First-principles data

formula & space group & system & theory & V/N [Å^3/atom] & observed \\
\hline
BiSeO & I4/mmm, No. 139 & +2% axial strain in the [001] direction & SCAN+rVV10 & 20.6 & - \\
InGa$_{2}$AlSb$_{4}$ & Amm2, No. 38 & - & PET-MAD-S 1.6 (machine-learned potential) & 30.6 & - \\
LaPt$_{2}$ZnAg & F222, No. 22 & - & DFT-r2SCAN & 20.1 & - \\
wurtzite MgTe & P63mc & - & PET-MAD-S 1.6+D3(BJ) (machine-learned potential) & 33.2 & volume = 32.42 Å³/atom (diffraction) \\
Ga2Al3P3Sb2 & R3m & - & DFT-r2SCAN & 23.7 & - \\
Ca$_{2}$HgNSb & P4/mmm, No. 123 & - & optB86b-vdW & 21.7 & - \\
ZrTa$_{2}$C & Cmmm, No. 65 & (001)-plane biaxial strain: +2% & vdW-DF-cx & 16.5 & - \\
InAlN2 & P3m1 & +1% biaxial strain in the (11-20) plane & DFT-PBEsol & 13.1 & - \\
TaWRu4 & Cmmm & - & DFT-r2SCAN & 15.2 & - \\
BaSrIn2O6 & Fm-3m & - & TPSS & 15.0 & - \\
K$_{3}$NaN$_{4}$Cl$_{2}$ & Cm, No. 8 & - & DFT-HSE06 & 22.5 & - \\
PrNiO$_{3}$ & R$\bar{3}$c, No. 167 & - & PET-OMat-S (machine-learned potential) & 11.5 & PrNiO3 (Pnma): volume = 11.09 Å³/atom (diffraction) \\